DFT results

| crystal | space group | case | functional | remark | result | measured |
|---|---|---|---|---|---|---|
| Hf₂S₂SeTe | - | isolated sheet | r2SCAN meta-GGA | - | theoretical band gap 0.3 eV | - |
| NaLaRu₂O₆ | Fm-3m, No. 225 | - | GGA-PBEsol | - | electronic DOS in a window of about ±0.2 eV centered on the Fermi energy 0.619 states/eV per atom; near-E_F spin polarization 10.88 %; maximum spin magnetic moment on a single atom 0.753 μ_B | - |
| ZnBiSbTe₄ | - | isolated sheet | HSE06 hybrid DFT | - | theoretical minimum direct band gap 1.204 eV | - |
| YSc₄N₅ | C2/m, No. 12 | ε_biax = -4.5% in the (010) plane | GGA-PBE | - | distance from Y to its farthest first-shell neighbor 2.334 Å; out-of-plane strain normal to (010) 2.460 % | - |
| CsLuC2O6 | C2/c | at 5 GPa | MS2 | doubtful | m_h* (harmonic average over directions) 2.926 m₀ | - |
| Lu₃ScAg₄ | Im-3m, No. 229 | - | GGA-PBEsol | doubtful: it includes the strain energy of another functional's geometry | ΔE_f -0.3 eV/atom | - |
| Pd₃Au₃Sn₂ | Pmm2, No. 25 | ε_biax = -0.8% in the (001) plane | PET-OMat-S (machine-learned potential) | - | volume per atom 18 Å³ per atom | - |
| Ge2V3O8 | P21/c | - | r2SCAN meta-GGA | - | net spin moment 0.5 μ_B/atom | - |
| Ga₅N₂P₂As | R3m, No. 160 | uniaxial strain ∥ [0001]: -2% | GGA-PBE | - | lattice constant a 3.686 Å; c-axis length 44.52 Å; crystallographic density D_x 4.882 g cm⁻³; average nearest-neighbor distance 2.144 Å; d_min(Ga–first shell) 1.939 Å; distance from Ga to its farthest first-shell neighbor 2.431 Å | - |
| WC-type MoN | P-6m2 | - | GGA-PBEsol | - | crystallographic density D_x 9.207 g cm⁻³; average nearest-neighbor distance 2.168 Å; lattice constant a 2.846 Å; c-axis length 2.827 Å; average Mo-site bond length (6 nearest neighbors) 2.168 Å | a = 2.86, c = 2.804 Å (WC type); MoN (hexagonal): density = 9.18 g/cm³ (theoretical (full) density) |
| Co₃PdSi₄ | R3, No. 146 | ε_biax = -1% in the (10-10) plane | PET-OMat-S (machine-learned potential) | - | energy relative to the unstrained structure 2.588 meV per atom; ⟨σ_∥⟩ (tension positive) -3.513 GPa | - |
| TlSnF3 | Pm-3m | - | GGA-PBEsol | - | lattice constant a 4.634 Å; crystallographic density D_x 6.342 g cm⁻³; average nearest-neighbor distance 2.509 Å; d_min(Sn–first shell) 2.317 Å; distance from Sn to its farthest first-shell neighbor 2.317 Å | - |
| Cs₂PbSnBr₆ | Fm-3m, No. 225 | uniaxial strain ∥ [001]: -0.8% | GGA-PBEsol | doubtful: the result may have an error that comes from the set-up or the analysis | electron effective mass 0.14 m₀ | - |
| Gd₂SnS₅ | Pbam, No. 55 | - | PBE+U | - | maximum spin magnetic moment on a single atom 6.870 μ_B | - |
| 33R-SiC | R3m, No. 160 | - | PET-OMat-S (machine-learned potential) | - | volume per atom 10 Å³ per atom | SiC (P3m1): volume = 10.34 Å³/atom (diffraction) |
| ordered Hf₀.₅Ti₀.₅S₂ | P-3m1, No. 164 | - | optB88-vdW | - | theoretical band gap 0.1 eV | - |
| CdHg₃S₂Se₂ | P3m1, No. 156 | - | GGA-PBEsol | - | crystallographic density D_x 7.180 g cm⁻³; average nearest-neighbor distance 2.571 Å; lattice constant a 4.245 Å; c-axis length 13.88 Å; average Hg-site bond length (4 nearest neighbors) 2.602 Å | - |
| CsCl-type PdAl | - | ε_biax = -0.5% in the (110) plane | GGA-PBE | - | theoretical band gap 0.0 eV | - |
| Ag₂ZnO₂ | P2₁/c, No. 14 | ε_biax = -2% in the (100) plane | GGA-PBE | - | lattice constant a 8.650 Å; lattice constant b 5.652 Å; c-axis length 6.111 Å; crystallographic density D_x 6.970 g cm⁻³; average nearest-neighbor distance 2.055 Å; d_min(O–first shell) 1.945 Å | - |
| face-centered cubic Pt | - | ε_biax = -1.5% in the (001) plane | WC | - | electronic DOS in a window of about ±0.2 eV centered on the Fermi energy 1.847 states/eV per atom; avg. Fermi velocity v_F 4.099 10⁵ m/s | - |
| hexagonal-diamond Ge | P6₃/mmc, No. 194 | - | GFN1-xTB (tight binding) | without LO-TO splitting | highest phonon wavenumber at q = 0 (without LO–TO splitting) 231 1/cm | highest zone-centre phonon = 299 cm⁻¹ (4-layer polytype, powder, Raman) |
| CoPd₃Ni₂Si₃ | I-4m2, No. 119 | at p = 12 GPa | r2SCAN meta-GGA | - | lattice constant a 3.848 Å; c-axis length 16.26 Å; crystallographic density D_x 7.997 g cm⁻³; average nearest-neighbor distance 2.348 Å; d_min(Si–first shell) 2.344 Å; distance from Si to its farthest first-shell neighbor 2.359 Å | - |
| Ag₂Bi | R-3m, No. 166 | - | PET-OMAD-S (machine-learned potential) | - | lowest zone-centre optic mode frequency (negative when imaginary) 50.90 1/cm | - |
| H₂CdGeO₄ | Pm, No. 6 | biaxially strained by -3% in the (001) plane, cell otherwise fixed | GGA-PBEsol | - | electron effective mass 0.28 m₀ | - |